CuLuSe2 (P2/m) was studied in r2SCAN meta-GGA, where its net magnetic moment μ equals 0.00 Bohr magnetons per atom.
Within the Hubbard-I limit (on PBEsol, with multiplets scaled to measurement), elpasolite CeNaCs2Cl6 is found to have a Hubbard-I f-ion valence of 3 and a Hubbard-I charge-transfer energy ΔCT (filled bands → f shell) of 6.3 eV.
Rb3Lu2(AsO4)3 (Ia-3d) was studied in r2SCAN meta-GGA, where its net magnetic moment μ equals 0.00 Bohr magnetons per atom.
Within rev-vdW-DF2, strontium mononitride (SrN) (C2/m) is found to have a largest local moment of 0.13 μ_B, a saturation magnetization of 0.06 T, an absolute spin polarisation at the Fermi level of 9 % and a ferromagnetic stabilization energy relative to the lowest competing magnetic order of 8 meV per magnetic atom.
Within anisotropic Eliashberg theory in PBEsol, AuRa3 (R-3c) is found to have a superconducting transition temperature from anisotropic Eliashberg theory of 0.0 K.
Within r2SCAN with independent particles and HSE06's gap, where absorption reaches 1 per μm, NbK3S4 (I-43m) is found to have a photon energy at α = 1 × 10⁴ cm⁻¹ of 3.12 eV.
Within r2SCAN meta-GGA, LaAsS (Pnma) is found to have a ρ of 5.60 g/cm3 and a cohesion energy of 5.16 eV per atom.
Within r2SCAN meta-GGA, LiBeSi (P-6m2) is found to have a net magnetic moment μ of 0.00 Bohr magnetons per atom.
Be2LiP2 (P-3m1) was studied in linear response in r2SCAN, where its λe-ph equals 0.73.
Within HSE06 hybrid DFT, HfCuTlSe3 (Cmcm) is found to have a calculated minimum vertical gap between the valence and conduction bands of 1.27 eV.
GeCN2 (P2/c) was studied in r2SCAN meta-GGA, where its enthalpy of formation equals 0.24 eV per atom.
Within r2SCAN+rVV10, SnCdSiS4 (I-4) (remark: without LO-TO splitting) is found to have an ω_max(Γ) of 508 cm^-1.
In2ONCl (R-3m) was studied in r2SCAN+rVV10, where its electron DOS mass equals 0.24 m_e, its electron effective mass in the lightest direction equals 0.24 m_e, its effective electron mass mn* in the direction of largest mass equals 0.29 m_e, its energy of the next band above the CBM at the same k-point, relative to the CBM equals 1.63 eV, its m*_DOS,h equals 5.08 m_e and its minimum eigenvalue of the hole effective-mass tensor equals 1.45 m_e.
L12 Pt3Ti (Pm-3m) was studied in r2SCAN, for the best-conducting or the mean polarisation (remark: above a zero of ε1 at 0.38 eV that is too damped to count), where its lowest plasmon excitation energy (polarization-averaged or polarized along the best-conducting direction) equals 21.89 eV.
Sr6N2Te3 (I4/mmm) was studied in r2SCAN meta-GGA, where its calculated electronic band gap equals 1.12 eV.
TiNa2TeO6 (R3) (temperature: 300) was studied in Boltzmann equation in r2SCAN, where its average lattice thermal conductivity at 300 K from the Boltzmann transport equation with r2SCAN equals 5.90 W/mK.
Within r2SCAN meta-GGA, ZrVO7P (P-3) is found to have an enthalpy of formation of -2.87 eV per atom.
SnTiO4 (P2/c) was studied in r2SCAN meta-GGA, where its static εr equals 25.7.
Within r2SCAN meta-GGA, Y4SnGe3O14 (R-3m) is found to have a maximum eigenvalue of the hole effective-mass tensor of 46.73 m_e, an energy separation between the highest and second-highest valence bands at the VBM k-point of 0.34 eV, a minimum interband spacing to the next-higher band over near-edge electron states of 1.26 eV, a minimum splitting between the top two valence bands near the VBM of 0.13 eV, an abs(Ec↑ − Ec↓) of 0.00 eV and a splitting between the spin-up and spin-down valence band maxima of 0.00 eV.
Na3Pt4B2 (Amm2) was studied in DFT (PBEsol), where its net magnetic moment μ equals 0.00 Bohr magnetons per atom.
Hf2CN (R-3m) was studied in r2SCAN meta-GGA, where its electrical resistivity due to phonon scattering at 300 K in the direction of highest conductivity, calculated with r²SCAN equals 10.61 μΩ cm, its ρ_max/ρ_min over crystal directions in r2SCAN equals 1.1, its electrical resistivity due to phonon scattering at 77 K, calculated with Ziman's formula and the r2SCAN functional equals 1.08 μΩ cm, its temperature coefficient of the phonon-limited resistivity at 300 K in r2SCAN equals 0.46 % per K, its Drude mean free time of electrons at 300 K from the r2SCAN functional equals 9.3 fs and its plasma energy ħω_p (r2SCAN) equals 6.95 eV.
beta-tellurium dioxide (Pbca) was studied in an optimally tuned hybrid (PBE-based), where its short-range HFX fraction αSR (tuned) equals 23.5 % and its Wannier spread Ω of the orbital used for tuning equals 0.90 Å².
Within r2SCAN+rVV10, h-ZrRuP (P-62m) is found to have a ρ of 8.17 g/cm3, a decomposition energy (negative if stable) of 16 meV/atom, a cohesion energy of 6.63 eV per atom and an electronic DOS g(EF) of 0.75 per eV per atom.
GaBaSi (P63/mmc) was studied in DFT (PBEsol), where its Allen–Dynes logarithmic average frequency equals 7.0 meV, its London penetration depth λL in the clean limit equals 81 nm, its clean-limit coherence length equals 52 nm, its superconducting gap anisotropy on the Fermi surface equals 23 % and its λep⟨(ħω)²⟩ equals 134 meV².